According to DFT-PBE, Li2PbNSb (P4/mmm) has a mean atomic volume of 18 Å3/atom.
According to DFT (LDA), hexagonal GaTe has a mean atomic volume of 29 Å3/atom. In experiments on GaTe (C2/m), the volume is 29.94 Å³/atom (diffraction).